Computed values

| crystal | symmetry | case | method | remark | result | measured |
|---|---|---|---|---|---|---|
| Al8As7Sb | R3 | - | DFT (PBEsol) | - | lowest q = 0 optical phonon frequency ν_opt (minus sign if imaginary) 75.49 cm⁻¹; onset of the high-absorption region (α ≥ 10/μm) 1.666 eV; reflectance R at λ = 589 nm 45.75 %; real refractive index (589 nm) 4.806; Im(ñ) at 589 nm 1.315; real refractive index (193 nm) 0.935 | - |
| Sb4Se3 | R-3m | - | PET-OMAD-S (machine-learned potential) | without LO-TO splitting | highest optical phonon frequency at Γ 181 cm⁻¹ | - |
| La2NiPtGa4Al8 | I4/mmm | - | PET-OMat-S (machine-learned potential) | - | mean atomic volume 18.9 Å³/atom | - |
| uranium nickel antimonide (UNiSb) | P63/mmc | - | MACE-MPA-0 (machine-learned potential) | - | G_Hill 37.66 GPa; isotropic Young's modulus in the Voigt–Reuss–Hill (VRH) scheme 101.0 GPa; elastic stiffness c11 147.3 GPa; elastic stiffness c12 98.90 GPa; elastic stiffness c13 83.29 GPa; elastic stiffness c33 134.3 GPa | - |
| HfGeO4 | I-4m2 | on the lattice of TiGeO4 | DFT (PBEsol) | - | elastic stiffness c33 318.0 GPa; elastic stiffness c44 8.08 GPa; ν (Hill average) 0.439 | - |
| potassium iridium sulfide (KIrS2) | R-3m | - | HSE06 hybrid DFT | - | calculated smallest direct gap 2.496 eV; G_Hill 45.03 GPa; isotropic Young's modulus in the Voigt–Reuss–Hill (VRH) scheme 113.3 GPa; elastic stiffness c11 192.9 GPa; elastic stiffness c12 53.73 GPa; elastic stiffness c13 42.00 GPa | - |
| gallium bismuth selenide (Ga2Bi2Se5) | P-3m1 | - | r²SCAN+rVV10 | - | mean atomic volume 25.2 Å³/atom | - |
| scandium copper vanadium oxide (ScCuV2O7) | C2 | - | PET-OMat-S+D3(BJ) (machine-learned potential) | - | G_Hill 30.44 GPa; isotropic Young's modulus in the Voigt–Reuss–Hill (VRH) scheme 82.59 GPa; ν (Hill average) 0.357; longitudinal sound speed in the polycrystalline material 6.033 km s⁻¹; transverse acoustic velocity v_T in polycrystalline form 2.848 km s⁻¹; Θ_D (elastic) 406.1 K | - |
| C6H9InF3NO | P21/c | - | r²SCAN+D3(BJ) | - | heat of formation -0.70 eV per atom | - |
| Cu6SnMoS8 | F-43m | at 6 GPa | AM05 | - | calculated E_gap 0.81 eV | - |
| C28H16N2 | C2/c | at 1.5 GPa | PET-MAD-S 1.6+D3(BJ) (machine-learned potential) | doubtful: it relaxed to a cell whose proportions differ from the given one's by over 8% | mean atomic volume 9.2 Å³/atom | C28H16N2 (C2/c) at ambient pressure: volume 10.38 Å³/atom (190 K, diffraction) |
| bismuth indium telluride (BiInTe3) | R3m | - | HSE06+D3 | - | m_e* 0.19 m_e | - |
| Ni2Mo2Si3Ge | P4mm | - | optPBE-vdW | - | heat of formation -0.05 eV per atom | - |
| HfSnSSe3 | - | 2D slab | DFT (PBEsol) | doubtful | workfunction 5.90 eV | - |
| TeSe | P1 | - | DFT (PBEsol) | - | bulk elastic modulus 36 GPa | - |
| TaTe2 | R-3m | - | RPA@r²SCAN | doubtful: it includes the strain energy of another functional's geometry | heat of formation -0.38 eV per atom | - |